DFT results

Calculations on trigonal rhenium(VI) chloride [No. 162] with rev-vdW-DF2 yield a cell volume per atom of 23.6 Å3/atom. Calculations on orthorhombic ScNiAl2 [No. 63] (uniaxially strained by +3.6% along [100]) with DFT (PBEsol) yield a cell volume per atom of 15.8 Å3/atom. Calculations on hexagonal YZnPb [No. 194] ((11-20)-plane biaxial strain: -1.5%) with DFT (PBEsol) yield a cell volume per atom of 22.8 Å3/atom. With MACE-MPA-0 (machine-learned potential), we obtain for Mn3Ga4 [Immm] a cell volume per atom of 14.4 Å3/atom. With HSE06 hybrid DFT, we obtain for YSi2 [P6/mmm] (-2% uniaxial strain along [0001]) a cell volume per atom of 18.6 Å3/atom. Experimentally, unstrained YSi2 (P6/mmm) has a volume of 17.53 Å³/atom (diffraction). Calculations on tetragonal MoSiC2 [No. 115] with DFT (PBEsol) yield a cell volume per atom of 11.6 Å3/atom. With TPSS, we obtain for CsCl-type NiTi (at 4 GPa) a cell volume per atom of 12.9 Å3/atom. Measurements on NiTi (P21/m) at ambient pressure find a volume of 13.64 Å³/atom (diffraction). Calculations on anti-ThCr2Si2-type Gd2BiO2 ((001)-plane biaxial strain: -2%) with HSE06 hybrid DFT yield a cell volume per atom of 20.3 Å3/atom.